Calculated properties

When unstrained Li2O (Fm-3m) is measured, the band gap is 8.0 eV.
Task: estimate the PBEsol result for cubic Li2O in Fm-3m (under biaxial strain of -3% in the (001) plane).
Answer: calculated band-gap energy 4.9 eV

Q: What does LDA give for hexagonal CuLi2Sb in P63/mmc?
A: The D(E) averaged from about 0.2 eV below to about 0.2 eV above E_F is 0.084 states/eV per atom.